DFT (r2SCAN) run on antifluorite Rb2O in Fm-3m finished: volume per atom = 25.7 Å³ per atom; vs experiment: volume 25.52 Å³/atom (diffraction)
DFT (r2SCAN) run on HfZrW4 intermetallic in F-43m finished: volume per atom = 18.4 Å³ per atom
r2SCAN+rVV10 run on TiAuAl2 intermetallic in P4/mmm finished: volume per atom = 15.6 Å³ per atom
r2SCANh run on Ag2InGaTe4 in I-4 finished: volume per atom = 32.2 Å³ per atom
hybrid DFT (HSE06) run on CuInSiTe4 in I-4 finished: volume per atom = 31.9 Å³ per atom
DFT (r2SCAN) run on RbZn4As3 in P4/mmm finished: volume per atom = 22.4 Å³ per atom; vs experiment: volume 22.52 Å³/atom (200 K, diffraction)
r2SCAN+rVV10 run on potassium sodium tungsten oxide (KNa3WO5) in C2/m finished: volume per atom = 14.4 Å³ per atom; vs experiment: volume 15.13 Å³/atom (diffraction)
DFT (r2SCAN) run on Sc6AsSe3 in P2_1/m finished: volume per atom = 21.5 Å³ per atom
DFT (r2SCAN) run on CaRhIn4 intermetallic in Pmma finished: volume per atom = 23.0 Å³ per atom
DFT (r2SCAN) run on calcium iridium silicide (Ca2IrSi) in R3m finished: volume per atom = 27.8 Å³ per atom
rVV10 run on β-gallium monosulfide in P6_3/mmc finished: volume per atom = 22.4 Å³ per atom; vs experiment: volume 21.57 Å³/atom (diffraction)
DFT (r2SCAN) run on Cs6OBr4 in R-3c finished: volume per atom = 43.5 Å³ per atom
DFT (r2SCAN) run on yttrium tantalum oxide (YTa3O9) in P2_1/m finished: volume per atom = 12.4 Å³ per atom
DFT (r2SCAN) run on indium gallium phosphide (In2GaP3) in I-4m2 finished: volume per atom = 23.8 Å³ per atom
r2SCANh run on Sr16AlRh7Ta8O48 in I4/m finished: volume per atom = 12.3 Å³ per atom
r2SCAN+rVV10 run on lithium barium germanide (LiBaGe2) in Pnma finished: volume per atom = 25.3 Å³ per atom
DFT (r2SCAN) run on V20PtSi4C7 in Cmm2 finished: volume per atom = 11.2 Å³ per atom
DFT (r2SCAN) run on Cd2BeO3 in Cmc21 finished: volume per atom = 12.1 Å³ per atom
DFT (r2SCAN) run on zirconium aluminum sulfide (Zr4Al2S) in C2/m finished: volume per atom = 20.0 Å³ per atom
DFT (r2SCAN) run on zirconium monogermanide in Cmcm finished: volume per atom = 18.8 Å³ per atom
r2SCAN+rVV10 run on Ag2CdGeTe3Se in Cm finished: volume per atom = 30.1 Å³ per atom
hybrid DFT (HSE06) run on strontium beryllium nitride (Sr2BeN2) in I4/mmm finished: volume per atom = 17.1 Å³ per atom
DFT (r2SCAN) run on Ti3GeC2 in P6_3/mmc finished: volume per atom = 12.3 Å³ per atom
DFT (r2SCAN) run on manganese cobalt silicide (MnCo3Si4) in R3 finished: volume per atom = 10.8 Å³ per atom